DFT results

SnPbSSe [Pmm2] / PBE / formation energy -0.48 eV atom⁻¹
ZrHf2S6 [P-3m1] / r2SCAN+rVV10 / calculated band gap 1.02 eV
stannite HgCu2GeS4, +0.75% uniaxial strain along [110] / r2SCAN / lattice parameter a 5.530 Å / cell parameter along the c axis 10.44 Å / density ρ 5.498 g/cm³ / mean distance to the closest neighbouring atom 2.305 Å / shortest Ge nearest-neighbour distance 2.253 Å / distance from Ge to its farthest first-shell neighbor 2.255 Å; vs measured: unstrained HgCu2GeS4 (I-42m): a = 5.48, c = 10.532 Å (powder X-ray diffraction); unstrained HgCu2GeS4 (stannite, I-42m): density 5.53 g/cm³ (300 K, X-ray)
potassium fluoride (KF) [Fm-3m], +2.4% biaxial strain in the (001) plane, other dimensions held / PBE0@PBE / calculated band gap 8.89 eV; vs measured: unstrained KF (Fm-3m): band gap 10.8 eV
Cu2SSe [P3m1], -1.5% biaxial strain in the (0001) plane / LDA / atomic volume 16.8 Å³/atom
Ni3Er2Si5 [Ibam] / PBE / formation energy -0.78 eV atom⁻¹
GaAl3N4 [P-43m], +3.6% shear strain between [001] and [110] / PBEsol / hole effective mass (harmonic mean over directions) 0.666 m0 / strain energy per atom 7.419 meV/atom / shear stress σs 6.174 GPa
α-cristobalite silicon dioxide [P4_12_12], +1.5% biaxial strain in the (001) plane / PBEsol (remark: doubtful) / lowest q = 0 optical phonon frequency ν_opt (minus sign if imaginary) 22.90 cm^-1
HfZrN2 [P-6m2] / r2SCAN+rVV10 (remark: doubtful) / mean carrier speed at the Fermi energy 4.813 10⁵ m/s
marcasite FeTe2 [Pnnm] / r2SCAN / Voigt–Reuss–Hill shear modulus 80.11 GPa / polycrystalline Young's modulus (Hill) 188.7 GPa / VRH Poisson's ratio 0.178 / vL (polycrystal) 5.014 km/s / speed of sound (shear waves, polycrystal) 3.140 km/s
SiGe7 [P-43m], -1.5% biaxial strain in the (001) plane / PBE / atomic volume 22.9 Å³/atom
Ba3BPO7 [P63mc], -0.75% uniaxial strain along [0001] / r2SCAN / strain energy per atom 0.419 meV/atom / σ_uniaxial (tensile > 0) -0.874 GPa
HfTi [Pmm2] / PBEsol / atomic volume 19.1 Å³/atom
CoPd [R-3m] / PBE / net magnetization 1.10 Bohr magnetons per atom; vs measured: CoPd (Fm-3m): saturation moment per atom 1.16 μB (extrapolated to 0 K and infinite field, magnetic induction)
SnGe [Imm2], +1.2% uniaxial strain along [010] / r2SCAN / atomic volume 29.0 Å³/atom
Al2SeS, free-standing 2D crystal / HSE06@PBE (remark: doubtful) / E_vac − E_CBM 3.66 eV
tungsten(VI) oxide (WO3) [Pm-3m] / r2SCAN / lowest q = 0 optical phonon frequency ν_opt (minus sign if imaginary) -324.7 cm^-1
HfTiN2 [P4/mmm], at 7.5 GPa / r2SCAN+rVV10 / calculated band gap 0.00 eV
RuNbO4 [Cmmm] / PET-OMat-S (machine-learned potential) / Voigt–Reuss–Hill shear modulus 78.18 GPa / polycrystalline Young's modulus (Hill) 209.2 GPa / VRH Poisson's ratio 0.338 / vL (polycrystal) 7.190 km/s / speed of sound (shear waves, polycrystal) 3.556 km/s / Debye temperature from elastic constants 525.8 K
NaHZnSiO4 [P2_12_12_1] / PBE+D3(BJ) / CBM effective mass 0.44 m0
CdGeBr6 [R3] / PBE+D3(BJ) / density ρ 4.667 g/cm³ / mean distance to the closest neighbouring atom 2.551 Å / lattice parameter a 6.685 Å / cell parameter along the c axis 18.33 Å / mean bond length between the Ge site and its 6 nearest neighbours 2.520 Å
SbBiSeTe2, free-standing 2D crystal / PBE / lattice parameter a 4.286 Å / mean distance to the closest neighbouring atom 3.037 Å / geometric thickness (center to center of the outermost atoms) 7.192 Å
titanium orthosilicate (TiSiO4) [F-43m], at 3 GPa / PBE / orientationally averaged electronic relative permittivity εr,∞ 2.566 / isotropically averaged refractive index n(λ → ∞) 1.602 / optical anisotropy Δn (ne − no) 0.000
Al3PAs2 [Imm2], -1.5% uniaxial strain along [010] / PBE+D3 / calculated band gap 1.39 eV